DFT results

[PBEsol] Ca2RuH6 (Fm-3m), on the lattice of Sr2RuH6: CBM effective mass = 0.70 mₑ
[HISS] ordered TiRh2Si0.5Ge0.5 (Cmmm), -0.75% biaxial strain in the (001) plane: average volume per atom = 13.4 Å³ per atom
[LDA] Ga2SbBi (I-42d): formation enthalpy = -0.06 eV atom⁻¹
[HSE06] ZrW3O8 (P1) (remark: doubtful): theoretical VBM–CBM gap = 0.32 eV
[HSE06] Ca3MgCdAl (I4/mmm): polycrystalline longitudinal sound velocity = 4.588 km s⁻¹, transverse sound velocity v_t of the polycrystalline aggregate = 2.720 km s⁻¹, Debye temperature Θ_D from the average sound velocity = 293.6 K
[PBEsol] Sc2FeRu (P4/mmm): N(E) within ~0.4 eV of E_F = 1.162 states/eV per atom, spin polarization P close to the Fermi level = -55.35 %, maximum zone-centre vibrational frequency of the computational cell = 276.4 1/cm, largest atomic spin magnetic moment = 1.374 μ_B
[PBEsol] anticotunnite Li2O, -0.8% uniaxial strain along [100] (remark: without LO-TO splitting): top zone-centre optical mode = 671 1/cm; vs measured: unstrained Li2O (antifluorite, Fm-3m): highest zone-centre phonon = 520 cm⁻¹ (powder, Raman spectroscopy)
[PBEsol] β-Ti3Au: bulk resistivity at room temperature = 35.1 uOhm cm
[PBEsol] ordered CsNi2Se1.5S0.5 (Amm2): formation enthalpy = -0.58 eV atom⁻¹
[PET-OMAD-S (machine-learned potential)] Mg6SeS5 (P-62m): transverse sound velocity v_t of the polycrystalline aggregate = 3.712 km s⁻¹, Debye temperature Θ_D from the average sound velocity = 469.1 K
[PBEsol] hexagonal CdS, -1% uniaxial strain along [0001] (remark: doubtful): mean electronic dielectric constant ε_∞ = 6.249, directionally averaged long-wavelength refractive index = 2.500; vs measured: unstrained CdS (P63mc): electronic permittivity = 5.2, refractive index = 2.44 (single crystal, at 633 nm, light polarisation listed as parallel, [100] acoustic wave)
[r²SCAN+SOC] ZnPt5P (P4/mmm): N(E) within ~0.2 eV of E_F = 0.427 states/eV per atom